compound; space group; system; functional; remark; result; experimental value
Cd2 Se1 Te1; R3̄m, no. 166; -; GGA-PBEsol; -; "density 7.253 g/cm³; mean distance to the nearest neighbour 2.879 Å; lattice constant a 4.093 Å; lattice constant c 20.43 Å; mean distance from the Cd site to its 6 nearest neighbours 2.914 Å"; -
Ga2 Si1 Te1; P3m1, no. 156; +1% biaxial strain parallel to (0001); DFT-LDA; -; volume 26 Å³/atom; -
CaFeF4; I4/mcm; -; GGA-PBEsol; -; largest spin moment on one atom 3.339 μB; -
KLaSn2O6; P4/mmm; -1% uniaxial strain along [001]; GGA-PBEsol; doubtful; hole mass (harmonic mean over directions) 2.029 m_e; -
H2 S1; P4₂nm, no. 102; -; MACE-MPA-0+D3(BJ) (machine-learned potential); -; volume 14 Å³/atom; H2 S1 (P42): volume = 15.50 Å³/atom (diffraction)
Ag1 Cu2 Sn1; Amm2, no. 38; -; GGA-PBEsol; -; volume 15 Å³/atom; -
Fe2 O5 Sr3; Immm, no. 71; -; PBE+U; -; formation energy -2.5 eV/atom; -
Na1 O6 Tl1 V2; C2/c, no. 15; -; PBE+U; -; net magnetic moment 0.0 μB/atom; -
Mg1 O8 W2 Zn1; P2, no. 3; -; revTPSS; doubtful: it includes the strain energy of another functional's geometry; formation energy -2.1 eV/atom; -
As4 Ge3; I4̄3d, no. 220; +1.6% biaxial strain parallel to (001); SevenNet-l3i5+D3(BJ) (machine-learned potential); -; volume 22 Å³/atom; -
Hf1 N2 Ti1; C2/m, no. 12; same cell size and shape as HfZrN₂; r²SCAN; -; density of states within about 0.2 eV of the Fermi level 0.347 states/eV per atom; -
Ge1 O3 Ti1; Pm3̄m, no. 221; -; WC; -; volume 11 Å³/atom; -
Sn3N4; I-43d; -; r²SCAN; doubtful: it includes the strain energy of another functional's geometry; formation energy 0.2 eV/atom; -
Cd1 Se2 Zn1; P6₃mc, no. 186; ε_biax = +3% in the (0001) plane, all other strains zero; PET-OMat-S (machine-learned potential); -; lowest optical phonon at the zone centre (negative if imaginary) 32.96 cm⁻¹; -
Al1 As1 C2 Ti4; P6̄m2, no. 187; -; MACE-MPA-0 (machine-learned potential); -; bulk modulus 152 GPa; -
Pb2SnTiO6; I4/m; +2% biaxial strain in the (100) plane; PET-MAD-S 1.6 (machine-learned potential); -; volume 13 Å³/atom; -